MnIn(BO3)2 in #2; r2SCAN+U; phonon cut-off frequency ν_max: 1390 cm⁻¹; ωLO,max at Γ: 1390 cm⁻¹; mean phonon frequency: 533 cm⁻¹; Debye temperature ΘD based on the mean phonon frequency ⟨ω⟩: 1023 K; maximum phonon gap width Δω_max: 233 cm⁻¹; zero-point vibrational energy: 99.2 meV atom⁻¹
CaPd2As2 in #139; r²SCAN; phonon cut-off frequency ν_max: 246 cm⁻¹; mean phonon frequency: 128 cm⁻¹; Debye temperature ΘD based on the mean phonon frequency ⟨ω⟩: 246 K; maximum phonon gap width Δω_max: 39 cm⁻¹; zero-point vibrational energy: 23.9 meV atom⁻¹; heat capacity per unit mass at constant volume and 298 K: 0.298 J/(g K); vs experimental value: Debye temperature 276 K (ThCr2Si2-type, collapsed tetragonal, single crystal, calorimetric, low-temperature heat capacity)
Li6CuB4O10 in #2; r²SCAN; phonon cut-off frequency ν_max: 1543 cm⁻¹; ωLO,max at Γ: 1539 cm⁻¹; mean phonon frequency: 542 cm⁻¹; Debye temperature ΘD based on the mean phonon frequency ⟨ω⟩: 1041 K; maximum phonon gap width Δω_max: 153 cm⁻¹; zero-point vibrational energy: 100.9 meV atom⁻¹
cotunnite (PbCl2) in Pnma; r2SCAN+rVV10; phonon cut-off frequency ν_max: 226 cm⁻¹; mean phonon frequency: 117 cm⁻¹; Debye temperature ΘD based on the mean phonon frequency ⟨ω⟩: 225 K; maximum phonon gap width Δω_max: 0 cm⁻¹; zero-point vibrational energy: 21.8 meV atom⁻¹; heat capacity per unit mass at constant volume and 298 K: 0.260 J/(g K); vs experimental value: Debye temperature 148.7 K (orthorhombic, single crystal, 298 K, from elastic constants, isotropic Hill average from single-crystal elastic constants, Brillouin scattering)
β-cobalt(II) sulfate; r2SCAN+U; phonon cut-off frequency ν_max: 1235 cm⁻¹; ωLO,max at Γ: 1235 cm⁻¹; mean phonon frequency: 497 cm⁻¹; Debye temperature ΘD based on the mean phonon frequency ⟨ω⟩: 954 K; maximum phonon gap width Δω_max: 263 cm⁻¹; zero-point vibrational energy: 92.5 meV atom⁻¹
AlSe in C2/m; r2SCAN+rVV10; phonon cut-off frequency ν_max: 476 cm⁻¹; mean phonon frequency: 216 cm⁻¹; Debye temperature ΘD based on the mean phonon frequency ⟨ω⟩: 414 K; maximum phonon gap width Δω_max: 47 cm⁻¹; zero-point vibrational energy: 40.1 meV atom⁻¹; heat capacity per unit mass at constant volume and 298 K: 0.421 J/(g K)
LaMgSi2 in I41/amd; r²SCAN; phonon cut-off frequency ν_max: 449 cm⁻¹; mean phonon frequency: 212 cm⁻¹; Debye temperature ΘD based on the mean phonon frequency ⟨ω⟩: 407 K; maximum phonon gap width Δω_max: 27 cm⁻¹; zero-point vibrational energy: 39.5 meV atom⁻¹; heat capacity per unit mass at constant volume and 298 K: 0.411 J/(g K)
Ag2NiCr2Se6 in C2/m; r²SCAN (remark: may be too low, without LO-TO splitting); phonon cut-off frequency ν_max: 282 cm⁻¹
nickel(II) telluride in #166; r2SCAN+rVV10; phonon cut-off frequency ν_max: 250 cm⁻¹; mean phonon frequency: 155 cm⁻¹; Debye temperature ΘD based on the mean phonon frequency ⟨ω⟩: 297 K; maximum phonon gap width Δω_max: 36 cm⁻¹; zero-point vibrational energy: 28.8 meV atom⁻¹; heat capacity per unit mass at constant volume and 298 K: 0.253 J/(g K)
Fe3Pd5 in #65; r²SCAN; phonon cut-off frequency ν_max: 258 cm⁻¹; mean phonon frequency: 153 cm⁻¹; Debye temperature ΘD based on the mean phonon frequency ⟨ω⟩: 293 K; maximum phonon gap width Δω_max: 0 cm⁻¹; zero-point vibrational energy: 28.4 meV atom⁻¹; heat capacity per unit mass at constant volume and 298 K: 0.271 J/(g K)
CaV4O10 in #25; r2SCAN+U; phonon cut-off frequency ν_max: 1100 cm⁻¹; ωLO,max at Γ: 1090 cm⁻¹; mean phonon frequency: 407 cm⁻¹; Debye temperature ΘD based on the mean phonon frequency ⟨ω⟩: 780 K; maximum phonon gap width Δω_max: 46 cm⁻¹; zero-point vibrational energy: 75.6 meV atom⁻¹
Ca3GaN3 in #63; r²SCAN; phonon cut-off frequency ν_max: 689 cm⁻¹; ωLO,max at Γ: 689 cm⁻¹; mean phonon frequency: 301 cm⁻¹; Debye temperature ΘD based on the mean phonon frequency ⟨ω⟩: 577 K; maximum phonon gap width Δω_max: 21 cm⁻¹; zero-point vibrational energy: 56.0 meV atom⁻¹
Na3BiO3 in #217; r²SCAN; phonon cut-off frequency ν_max: 635 cm⁻¹; mean phonon frequency: 253 cm⁻¹; Debye temperature ΘD based on the mean phonon frequency ⟨ω⟩: 486 K; maximum phonon gap width Δω_max: 174 cm⁻¹; zero-point vibrational energy: 47.1 meV atom⁻¹; heat capacity per unit mass at constant volume and 298 K: 0.463 J/(g K)
Ba3Te2Se in #164; r2SCAN+rVV10; phonon cut-off frequency ν_max: 155 cm⁻¹; ωLO,max at Γ: 155 cm⁻¹; mean phonon frequency: 87 cm⁻¹; Debye temperature ΘD based on the mean phonon frequency ⟨ω⟩: 167 K; maximum phonon gap width Δω_max: 0 cm⁻¹; zero-point vibrational energy: 16.2 meV atom⁻¹
GeIrTe in #14; r²SCAN; phonon cut-off frequency ν_max: 293 cm⁻¹; mean phonon frequency: 167 cm⁻¹; Debye temperature ΘD based on the mean phonon frequency ⟨ω⟩: 321 K; maximum phonon gap width Δω_max: 25 cm⁻¹; zero-point vibrational energy: 31.1 meV atom⁻¹; heat capacity per unit mass at constant volume and 298 K: 0.180 J/(g K)
PbGa2O4 in #40; r²SCAN; phonon cut-off frequency ν_max: 806 cm⁻¹; ωLO,max at Γ: 794 cm⁻¹; mean phonon frequency: 333 cm⁻¹; Debye temperature ΘD based on the mean phonon frequency ⟨ω⟩: 639 K; maximum phonon gap width Δω_max: 56 cm⁻¹; zero-point vibrational energy: 62.0 meV atom⁻¹
B13C2 in #166; r²SCAN; phonon cut-off frequency ν_max: 1573 cm⁻¹; mean phonon frequency: 694 cm⁻¹; Debye temperature ΘD based on the mean phonon frequency ⟨ω⟩: 1332 K; maximum phonon gap width Δω_max: 506 cm⁻¹; zero-point vibrational energy: 129.1 meV atom⁻¹; heat capacity per unit mass at constant volume and 298 K: 1.03 J/(g K)
Ca8PtN4 in #216; r²SCAN; phonon cut-off frequency ν_max: 484 cm⁻¹; mean phonon frequency: 232 cm⁻¹; Debye temperature ΘD based on the mean phonon frequency ⟨ω⟩: 446 K; maximum phonon gap width Δω_max: 22 cm⁻¹; zero-point vibrational energy: 43.2 meV atom⁻¹; heat capacity per unit mass at constant volume and 298 K: 0.502 J/(g K)
Na2Zn(OH)4 in P21/c; r²SCAN; phonon cut-off frequency ν_max: 3755 cm⁻¹; ωLO,max at Γ: 3755 cm⁻¹; mean phonon frequency: 787 cm⁻¹; Debye temperature ΘD based on the mean phonon frequency ⟨ω⟩: 1510 K; maximum phonon gap width Δω_max: 2343 cm⁻¹; zero-point vibrational energy: 146.4 meV atom⁻¹
SrNi2O4 in #11; r2SCAN+U; phonon cut-off frequency ν_max: 667 cm⁻¹; ωLO,max at Γ: 667 cm⁻¹; mean phonon frequency: 357 cm⁻¹; Debye temperature ΘD based on the mean phonon frequency ⟨ω⟩: 685 K; maximum phonon gap width Δω_max: 0 cm⁻¹; zero-point vibrational energy: 66.4 meV atom⁻¹
BaB2C2 in I4/mcm; r²SCAN (remark: may be too low, without LO-TO splitting); phonon cut-off frequency ν_max: 1222 cm⁻¹
CaAgP in #189; r²SCAN (remark: may be too low, without LO-TO splitting); phonon cut-off frequency ν_max: 295 cm⁻¹
rhombohedral lanthanum gallate; r²SCAN; phonon cut-off frequency ν_max: 719 cm⁻¹; mean phonon frequency: 313 cm⁻¹; Debye temperature ΘD based on the mean phonon frequency ⟨ω⟩: 600 K; maximum phonon gap width Δω_max: 31 cm⁻¹; zero-point vibrational energy: 58.2 meV atom⁻¹; heat capacity per unit mass at constant volume and 298 K: 0.392 J/(g K)
Li6Sr3Ta2O11 in #51; r²SCAN; phonon cut-off frequency ν_max: 832 cm⁻¹; ωLO,max at Γ: 825 cm⁻¹; mean phonon frequency: 353 cm⁻¹; Debye temperature ΘD based on the mean phonon frequency ⟨ω⟩: 677 K; maximum phonon gap width Δω_max: 41 cm⁻¹; zero-point vibrational energy: 65.6 meV atom⁻¹